First-principles data

Task: estimate the r²SCAN+rVV10 result for a 2D sheet of TaSnSe4 (space group P2/m) (1-layer) (remark: doubtful: it includes the strain energy of another functional's geometry).
Answer: enthalpy of formation -0.6 eV atom⁻¹

Experimentally, KTaO3 (perovskite, Pm-3m) has a formation enthalpy of -1408 kJ/mol (powder, calorimetry).
Task: estimate the PBEsol result for KTaO3 (space group C2/m).
Answer: enthalpy of formation -2.7 eV atom⁻¹

Q: What does SCAN give for 1T-TiSe2 (remark: doubtful: it includes the strain energy of another functional's geometry)?
A: The enthalpy of formation is -1.2 eV atom⁻¹.

In the lab, TiO2 (orthorhombic) shows a formation enthalpy of -912 kJ/mol (293 K).
Q: What does SevenNet-l3i5 (machine-learned potential) give for TiO2 (space group P3221)?
A: The enthalpy of formation is -3.0 eV atom⁻¹.

Task: estimate the vdW-DF2 result for TiTa2Si6 (space group C222) (remark: doubtful: it includes the strain energy of another functional's geometry).
Answer: enthalpy of formation -0.1 eV atom⁻¹

Q: What does WC give for L12 Ag3Au (space group Pm-3m)?
A: The enthalpy of formation is -0.1 eV atom⁻¹.

Task: estimate the LDA result for NbSnS2Se2 (space group P2/m) (remark: doubtful: it includes the strain energy of another functional's geometry).
Answer: enthalpy of formation -0.7 eV atom⁻¹

Q: What does PBE give for Sr2RuSnO6 (space group I4/m) (remark: not the ground state)?
A: The enthalpy of formation is -2.0 eV atom⁻¹.

Task: estimate the PBE result for CsAlSO (space group Imma).
Answer: enthalpy of formation -1.9 eV atom⁻¹

Task: estimate the SevenNet-0 (machine-learned potential) result for TiWN (space group P3m1).
Answer: enthalpy of formation -0.9 eV atom⁻¹

Task: estimate the SevenNet-0 (machine-learned potential) result for Nb2W3 (space group C2/m).
Answer: enthalpy of formation -0.2 eV atom⁻¹

Task: estimate the r²SCAN+SOC result for Pt5Cu3Al2 (space group C2/m) (remark: doubtful: it includes the strain energy of another functional's geometry).
Answer: enthalpy of formation -0.4 eV atom⁻¹

Q: What does PBE give for Ti4Ni4Ge2PtSi (space group Pm)?
A: The enthalpy of formation is -0.7 eV atom⁻¹.

Q: What does PBEsol give for SnSiO4 (space group Pnc2)?
A: The enthalpy of formation is -2.1 eV atom⁻¹.

Task: estimate the MACE-MPA-0+D3(BJ) (machine-learned potential) result for a 2D sheet of SnSSe (space group C2/m) (1-layer).
Answer: enthalpy of formation -0.4 eV atom⁻¹

Task: estimate the LDA result for Mg6SiSn2 (space group Immm) (remark: doubtful: it includes the strain energy of another functional's geometry).
Answer: enthalpy of formation -0.1 eV atom⁻¹